Computed values

Within GFN1-xTB (tight binding), Mo3VS8 [Pmm2, orthorhombic] (remark: doubtful: it relaxed to a cell whose proportions differ from the given one's by over 8%) is found to have an atomic volume of 17.2 Å³/atom.
Within r2SCAN-L, CrH3 [Pm-3m] is found to have an atomic volume of 5.2 Å³/atom.
CdHgSSe [Pmm2] was studied in Stillinger-Weber (force field), where its atomic volume equals 26.4 Å³/atom.
Nb2Au4Cd3 [P-3m1, trigonal] was studied in SOGGA, where its atomic volume equals 17.8 Å³/atom.
Mg2PtPd3 [Cmmm, orthorhombic] ((001) in-plane biaxial strain of +2.25%) was studied in PBEsol, where its atomic volume equals 15.3 Å³/atom.
Within PET-MAD-S 1.6 (machine-learned potential), Hf3MoC4 [I4/mmm] is found to have an atomic volume of 11.8 Å³/atom.
Co2WSi3 [P-4m2, tetragonal] ((001) in-plane biaxial strain of -0.8%) was studied in PBEsol, where its atomic volume equals 13.2 Å³/atom.
K2TlInSb2 [Cm] was studied in PET-MAD-S 1.6 (machine-learned potential), where its atomic volume equals 37.2 Å³/atom.
Zr4O2SbS [P-6m2, hexagonal] was studied in r2SCAN+SOC, where its atomic volume equals 16.2 Å³/atom.
MgHg2WN4 [I-42m] was studied in PET-MAD-S 1.6 (machine-learned potential), where its atomic volume equals 15.0 Å³/atom.
Within PET-OMat-S+D3(BJ) (machine-learned potential), C18H4Cl4N4S4 [P-1, triclinic] (remark: doubtful: it relaxed to a cell whose proportions differ from the given one's by over 8%) is found to have an atomic volume of 13.4 Å³/atom. Measurements on it find a volume of 13.47 Å³/atom (93 K, diffraction).
Within r2SCAN, InMnVF6 [P312, trigonal] is found to have an atomic volume of 16.5 Å³/atom.
Pd7AuIn4 [P-6m2] was studied in PET-OMat-S (machine-learned potential), where its atomic volume equals 17.5 Å³/atom.
Within HSE06, Cs4Ca2Cl4IBr3 [Amm2, orthorhombic] is found to have an atomic volume of 39.5 Å³/atom.
Within Stillinger-Weber (force field), Cd2Hg2ZnSe3S2 [Cm] (-1% biaxial strain in the (100) plane) is found to have an atomic volume of 25.3 Å³/atom.
Within PET-OMAD-S+D3(BJ) (machine-learned potential), C32H16O6 [P21/c, monoclinic] (3 GPa) is found to have an atomic volume of 8.5 Å³/atom. As measured, C32H16O6 (P21/c) at ambient pressure has a volume of 10.56 Å³/atom (diffraction).
Within r2SCAN, Fe2AlB2 MAB phase is found to have an atomic volume of 9.1 Å³/atom. Measurements on it find a volume of 9.28 Å³/atom (diffraction).
CoPt2Pd2 [I4/mmm, tetragonal] (10 GPa) was studied in PBEsol, where its atomic volume equals 13.5 Å³/atom.
Rb2HfClBr5 [I4mm, tetragonal] was studied in r2SCAN (remark: doubtful: two programs disagree under PBEsol), where its atomic volume equals 33.5 Å³/atom.
Within PET-OMat-S (machine-learned potential), TiCu5As [P4/mmm, tetragonal] is found to have an atomic volume of 14.3 Å³/atom.
NaSnH [P21/m, monoclinic] was studied in r2SCAN, where its atomic volume equals 21.5 Å³/atom.
Within HSE06, HfSiO4 (hafnium silicate) [Cmmm, orthorhombic] ((010) in-plane biaxial strain of -1.2%) is found to have an atomic volume of 9.8 Å³/atom. Experiment gives unstrained HfSiO4 (I41/amd) a volume of 10.73 Å³/atom (diffraction).
Within r2SCAN, Zr3NbCN3 [P4/mmm, tetragonal] is found to have an atomic volume of 11.9 Å³/atom.
Within PBEsol, Hg3Zn3Se4Te2 [P3m1, trigonal] (uniaxially strained by -1.5% along [0001]) is found to have an atomic volume of 27.3 Å³/atom.
Si2C3 [C2/m, monoclinic] (uniaxially strained by +1% along [100]) was studied in Tersoff (force field) (remark: doubtful: it relaxed to a cell whose proportions differ from the given one's by over 8%), where its atomic volume equals 9.6 Å³/atom.
Within PBEsol, SrSnZr2O6 [R3] (at 16 GPa) is found to have an atomic volume of 12.5 Å³/atom.
C4H9Sb7 [P21/m] was studied in HSE06+D3(BJ) (remark: doubtful: the cells may differ in a second way, such as a distortion that only some of them made, so their differences needn't come from the stated change), where its atomic volume equals 16.9 Å³/atom.
Within rVV10, C4HN5 [P21/c, monoclinic] (uniaxially strained by +1% along [100]) is found to have an atomic volume of 12.3 Å³/atom. Experiment gives unstrained C4HN5 (P21/c) a volume of 12.72 Å³/atom (200 K, diffraction).
Within PBEsol, LuMg2La [Fm-3m] is found to have an atomic volume of 27.3 Å³/atom.
CdIn8 [I4/mmm, tetragonal] (2 GPa) was studied in PBEsol, where its atomic volume equals 23.8 Å³/atom.
PtTaF6 [C2/m, monoclinic] was studied in LDA, where its atomic volume equals 13.4 Å³/atom.
Within PBEsol, V15Fe [Cmmm, orthorhombic] is found to have an atomic volume of 12.7 Å³/atom.